Calculated properties

Mg2SiO4 (Fd-3m) | PBE+D3 | mean atomic volume 10 Å3/atom [measured: volume = 9.36 Å³/atom (diffraction)]
Lu₂CoAl₈ (P4/mmm) | GGA-PBEsol | mean atomic volume 17 Å3/atom
MoB₂ (P6₃/mmc) | GGA-PBEsol | mean atomic volume 9 Å3/atom [measured: MoB2 (P6/mmm): volume = 8.36 Å³/atom (diffraction)]
SnCdO2 (P21/m) | PBE+D3(BJ) | mean atomic volume 17 Å3/atom
V₂TaNbO₈ (C2/m), (100) biaxial strain, ε = -3% | LDA | mean atomic volume 10 Å3/atom
β-MnO₂ | MACE-MPA-0 (machine-learned potential) | mean atomic volume 10 Å3/atom [measured: volume = 9.21 Å³/atom (diffraction)]
ZrSi₂O₆ (C222), pressure: 2 GPa | GGA-PBEsol | mean atomic volume 17 Å3/atom
LiMgAgSn (F4̄3m) | optB88-vdW | mean atomic volume 19 Å3/atom
wurtzite InAs, (0001) biaxial strain, ε = -1.5% | GGA-PBE | mean atomic volume 29 Å3/atom [measured: unstrained InAs (F-43m): volume = 27.79 Å³/atom (diffraction)]
ZrWMo2N4 (P2/m), -1.5% uniaxial strain along [010] | r²SCAN | mean atomic volume 10 Å3/atom
In₂GaP₃ (Imm2) | r²SCAN | mean atomic volume 24 Å3/atom
hexagonal BaVSe₃, (0001) biaxial strain, ε = -3% | GGA-PBE | mean atomic volume 25 Å3/atom [measured: unstrained BaVSe3 (P63/mmc): volume = 24.87 Å³/atom (diffraction)]
K₂TaNbO₆ (Fm3̄m) | GGA-PBE | mean atomic volume 13 Å3/atom
InGa₆ScN₈ (P4̄2m) | GGA-PBE | mean atomic volume 13 Å3/atom
Ba3HfTi2O9 (P4mm) | MACE-MPA-0 (machine-learned potential) | mean atomic volume 14 Å3/atom
Li₃Au (Fm3̄m) | SCAN | mean atomic volume 15 Å3/atom [measured: volume = 15.64 Å³/atom (diffraction)]
Hf₃TiSi₈ (C222), (001) biaxial strain, ε = +2% | GGA-PBE | mean atomic volume 16 Å3/atom
In₅Ga₃Te₈ (P3m1) | r2SCAN+D3(BJ) | mean atomic volume 34 Å3/atom
PbSnO₃ (Pm3̄m), pressure: 10 GPa | PW91 | mean atomic volume 13 Å3/atom [measured: PbSnO3 (Fd-3m) at ambient pressure: volume = 15.39 Å³/atom (diffraction)]
MgSiAs2 (R-3m), +2% biaxial strain in the (0001) plane | MACE-MPA-0 (machine-learned potential) | mean atomic volume 19 Å3/atom
NaLiCu₂Te₂ (P3̄m1) | GGA-PBE | mean atomic volume 21 Å3/atom
cubic perovskite CsPbF₃ | GGA-PBE | mean atomic volume 23 Å3/atom [measured: volume = 22.12 Å³/atom (diffraction)]
Ni3B (Pnma), -1.2% uniaxial strain along [010] | GGA-PBEsol | mean atomic volume 9 Å3/atom [measured: unstrained Ni3B (Pnma): volume = 9.48 Å³/atom (293 K, diffraction)]
Si₂CGe (Pmm2) | PET-OMAD-S (machine-learned potential) | mean atomic volume 15 Å3/atom